Calculated properties

gold aluminum selenide (AuAlSe₂) [P4₂/m] (lattice fixed to that of AgAlSe₂) was studied in DFT-LDA, where its calculated bandgap energy equals 2.1 eV.
intermetallic SrSn₂ [Pnma] was studied in HSE06 hybrid DFT (remark: doubtful), where its calculated bandgap energy equals 0.3 eV.
Within TASK, C1 Ge1 Si2 [I4̄2d] (biaxially strained by -2.25% in the (001) plane) is found to have a calculated bandgap energy of 1.0 eV.
Within WC, intermetallic PtAu₂Zn₃ [P4/mmm] is found to have a calculated bandgap energy of 0.0 eV.
Within HSE06 hybrid DFT, Al3BN3P [P3m1] is found to have a calculated bandgap energy of 2.4 eV.
γ-CsPbI₃ (biaxially strained by -0.5% in the (001) plane) was studied in optPBE-vdW, where its calculated bandgap energy equals 2.5 eV.
Al2 B2 In1 N5 [Imm2] was studied in TPSS, where its calculated bandgap energy equals 2.2 eV.
SnSi5 [Cmc21] was studied in HSE06 hybrid DFT, where its calculated bandgap energy equals 0.8 eV.
Within HSE06 hybrid DFT, wurtzite BAs (biaxially strained by +1% in the (101̄0) plane) is found to have a calculated bandgap energy of 1.7 eV. Measurements on unstrained BAs (cubic (zinc blende), F-43m) find a band gap of 1.82 eV (single crystal, 300 K, UV-visible absorption).
intermetallic BaPt₂Zn₂ [I4/mmm] (at a pressure of 3 GPa) was studied in r2SCAN+SOC, where its calculated bandgap energy equals 0.0 eV.
Within GW (G0W0 from LDA), B3 MgO is found to have a calculated bandgap energy of 6.1 eV. Measurements on MgO (Fm-3m) find a band gap of 7.8 eV.
Ba1 O6 Sb1 Sc1 Sr1 [Cm] was studied in M11, where its calculated bandgap energy equals 11.3 eV.
Cl1 Cs1 F6 [R3̄m] (+2% [112̄0] uniaxial strain) was studied in HISS, where its calculated bandgap energy equals 5.2 eV.
Within HSE06 hybrid DFT, gadolinium copper manganese germanide (GdCuMnGe₂) [I4̄m2] is found to have a calculated bandgap energy of 0.0 eV.
Within r2SCAN+rVV10, magnesium telluride (MgTe) [R3̄m] is found to have a calculated bandgap energy of 2.5 eV. Experiment gives MgTe (F-43m) a band gap of 3.6 eV.
Within GW (G0W0 from PBE), 2H-NbS₂ (biaxially strained by +2.4% in the (0001) plane) is found to have a calculated bandgap energy of 0.0 eV. In the lab, unstrained NbS2 (2H, P63/mmc) shows a band gap of 0 eV (a metal, no gap).